DFT results

crystal & symmetry & method & mean atomic volume [Å3/atom] & expt. \\
\hline
trigonal AsBF$_4$Hg$_3$Te & P3m1 & r2SCAN+rVV10 & 20.9 & - \\
hexagonal Si$_3$Ti$_3$W$_2$ & P6$_3$/mcm & DFT (r2SCAN) & 15.1 & - \\
monoclinic Ag$_2$Cl$_8$MgSn$_2$ & C2 & r2SCAN+rVV10 & 23.9 & - \\
Ca2BN2H & Pnma & DFT (r2SCAN) & 13.9 & volume 14.04 Å³/atom (diffraction) \\
rhombohedral C$_2$Hf$_5$N$_8$Sc$_5$ & R$\bar{3}$m & DFT (r2SCAN) & 11.7 & - \\
cubic InRu$_2$Ta & Fm$\bar{3}$m & r2SCANh & 15.7 & - \\
hexagonal Ge$_2$N$_6$Nb$_7$ & P$\bar{6}$m2 & DFT (r2SCAN) & 12.0 & - \\
Be3SeS2 & Pmc21 & hybrid DFT (HSE06) & 15.2 & - \\